Ta2CAs in P63/mmc
functional: DFT-r2SCAN
bulk modulus: 232 GPa

AlMoHf in Imma
functional: DFT-r2SCAN
bulk modulus: 163 GPa

LiHf2N3 in Cmcm
functional: DFT-r2SCAN
bulk modulus: 132 GPa

GeSe$_{2}$ in Fdd2
functional: DFT-r2SCAN
bulk modulus: 14 GPa

GaBa$_{3}$O in Pm$\bar{3}$m
functional: DFT-r2SCAN
bulk modulus: 36 GPa

BaNb$_{2}$O$_{11}$P$_{2}$ in R$\bar{3}$m
functional: DFT-r2SCAN
bulk modulus: 86 GPa

Ni$_{2}$LiO$_{4}$ in Imma
functional: r2SCAN+U
bulk modulus: 148 GPa

SrAl2Si2 in P-3m1
functional: DFT-r2SCAN
bulk modulus: 64 GPa
measured: bulk modulus 64 GPa (alpha, trigonal CaAl2Si2-type, powder, 300 K, high-pressure synchrotron XRPD)

Zr3NiGe3 in C2/m
functional: DFT-r2SCAN
bulk modulus: 145 GPa

Ti in Fm$\bar{3}$m
functional: DFT-r2SCAN
bulk modulus: 78 GPa
measured: Ti (P63/mmc): bulk modulus 105.1 GPa (isothermal)

LiMg8Ge4 in Pm-3m
functional: r2SCAN+rVV10
bulk modulus: 53 GPa

tetragonal NbNaO$_{3}$ in P4/mbm
functional: DFT-r2SCAN
bulk modulus: 147 GPa
measured: NbNaO3 (Pbcm): bulk modulus 157.5 GPa (298 K)

Cu$_{3}$GdSr$_{2}$O$_{7}$ in Pmmm
functional: r2SCAN+U
bulk modulus: 136 GPa

LiPd2Ag in I4/mmm
functional: DFT-r2SCAN
bulk modulus: 112 GPa

RaCa7Zr12O32 in Cm
functional: DFT-r2SCAN
bulk modulus: 116 GPa

TaHf$_{7}$O$_{16}$ in P1
functional: DFT-r2SCAN
bulk modulus: 233 GPa

Ca$_{2}$K$_{3}$SbO$_{6}$ in C2/m
functional: r2SCAN+rVV10
bulk modulus: 83 GPa

Li$_{4}$Co$_{3}$MnP$_{4}$O$_{16}$ in Pm
functional: r2SCAN+U
bulk modulus: 100 GPa

Ga$_{7}$Li$_{2}$ in Cm
functional: DFT-r2SCAN
bulk modulus: 54 GPa

VZrN in P4/nmm
functional: DFT-r2SCAN
bulk modulus: 233 GPa

V$_{2}$ZnBa$_{2}$O$_{8}$ in P2$_{1}$/c
functional: r2SCAN+U
bulk modulus: 66 GPa

GaCu$_{2}$Y$_{3}$ in P$\bar{3}$m1
functional: r2SCAN+rVV10
bulk modulus: 76 GPa

Ga$_{2}$Na$_{2}$S$_{3}$ in C2/m
functional: r2SCAN+rVV10
bulk modulus: 40 GPa

NbRhO$_{4}$ in I4$_{1}$md
functional: DFT-r2SCAN
bulk modulus: 240 GPa

CuAl2-type Cr$_{2}$B
functional: DFT-PBEsol
bulk modulus: 315 GPa

In$_{2}$Nb$_{5}$ in I4/mmm
functional: DFT-r2SCAN
bulk modulus: 146 GPa

MAX-phase SnHf$_{2}$N
functional: DFT-PBEsol
bulk modulus: 163 GPa

In$_{2}$Ir$_{4}$EuGe$_{4}$ in I$\bar{4}$2m
functional: DFT-r2SCAN
bulk modulus: 149 GPa

Hf$_{5}$ScN$_{6}$ in C2/m
functional: DFT-PBEsol
bulk modulus: 273 GPa

Pt$_{4}$SrP$_{6}$ in C2/c
functional: DFT-r2SCAN
bulk modulus: 154 GPa

Y$_{15}$WO$_{32}$ in Cm
functional: DFT-r2SCAN
bulk modulus: 148 GPa

Sn$_{3}$InY$_{2}$ in Cmmm
functional: r2SCAN+rVV10
bulk modulus: 66 GPa